DFT results

* NaCl-type yttrium monoselenide: DFT (PBEsol) cell volume per atom 23.0 Å^3/atom [expt.: volume = 23.19 Å³/atom (diffraction)]